Calculated properties

SCAN gives monoclinic GaAl2As2Sb (Cm) a volume per atom of 24.7 Å^3/atom.

vdW-DF3-opt2 predicts that Al4P3Sb (Amm2) (+2% uniaxial strain along [100]) has a volume per atom of 22.9 Å^3/atom.

HSE06 predicts that rhombohedral tantalum(II) oxide (R-3m) has a volume per atom of 10.9 Å^3/atom. Experiment gives TaO (Fm-3m) a volume of 10.50 Å³/atom (diffraction).

PBEsol predicts that tetragonal Hg5Cu (P4/mmm) has a volume per atom of 20.7 Å^3/atom.

SCAN gives Mg3In2 (P-3m1) a volume per atom of 24.6 Å^3/atom.

r2SCAN gives Pb2SnSTe2 (P3m1) a volume per atom of 31.3 Å^3/atom.

PET-OMAD-S (machine-learned potential) gives cubic AgCuSb (F-43m) (-4.5% biaxial strain in the (001) plane) a volume per atom of 18.5 Å^3/atom.

MACE-MPA-0+D3(BJ) (machine-learned potential) predicts that monoclinic Sb4Se4TeS (P2/m) (-0.5% biaxial strain in the (001) plane) has a volume per atom of 26.5 Å^3/atom.

HSE06 predicts that trigonal Ba2SrCd2 (P-3m1) has a volume per atom of 44.2 Å^3/atom.

LDA predicts that SrZnNBr (R-3m) has a volume per atom of 17.7 Å^3/atom.

CAM-B3LYP gives tetragonal Ba2NaAuO4 (P4/mmm) a volume per atom of 16.9 Å^3/atom.

r2SCAN predicts that tetragonal Ti3Pd5 (P4/mmm) (+3% biaxial strain in the (001) plane) has a volume per atom of 15.9 Å^3/atom.

r2SCAN predicts that tetragonal Si4C3Ge (I-42m) (-0.5% uniaxial strain along [110]) has a volume per atom of 12.5 Å^3/atom.

r2SCAN predicts that Mg2FeH6 (Fm-3m) (at 20 GPa) has a volume per atom of 6.0 Å^3/atom. When Mg2FeH6 (Fm-3m) at ambient pressure is measured, the volume is 7.38 Å³/atom (diffraction).

r2SCAN predicts that orthorhombic copper aluminum dioxide (Pna2_1) has a volume per atom of 11.0 Å^3/atom. Measurements on CuAlO2 (R-3m) find a volume of 10.04 Å³/atom (diffraction).

SevenNet-l3i5 (machine-learned potential) gives rhombohedral B2NP (R3m) (+3% biaxial strain in the (10-10) plane) a volume per atom of 8.4 Å^3/atom.